DFT results

Within optB88-vdW, HfNBr (Pmmn, #59) is found to have an atomic volume of 21.1 Å^3/atom. As measured, HfNBr (Pmmn) has a volume of 21.12 Å³/atom (diffraction).
Within PET-OMAD-S+D3(BJ) (machine-learned potential), Janus SnSSe (P3m1) (-0.5% biaxial strain in the (0001) plane) is found to have an atomic volume of 22.2 Å^3/atom.